First-principles data

magnesium metastannate (P2<sub>1</sub>/m), +3% (001) biaxial strain by rVV10 -> V/N 14.7 Å3/atom
lithium tetraselenophosphate (Pmn2<sub>1</sub>), at 3 GPa by PBEsol -> V/N 20.6 Å3/atom
Cs<sub>4</sub>Sn<sub>4</sub>Br<sub>5</sub>Cl<sub>7</sub> (Pm) by HSE06 -> V/N 35.8 Å3/atom
Cu2ZnGeSe4 (I-4) by HSE06 -> V/N 22.1 Å3/atom; vs observed: Cu2ZnGeSe4 (I-42m): volume = 21.73 Å³/atom (diffraction)
WCu (P-1) by r²SCAN+SOC -> V/N 13.9 Å3/atom
InBNP (P3m1), at 2.5 GPa by PBEsol -> V/N 13.5 Å3/atom
VNO (I41md) by r²SCAN+rVV10 -> V/N 10.7 Å3/atom
CaTlO6I (P312) by SevenNet-0+D3(BJ) (machine-learned potential) -> V/N 14.2 Å3/atom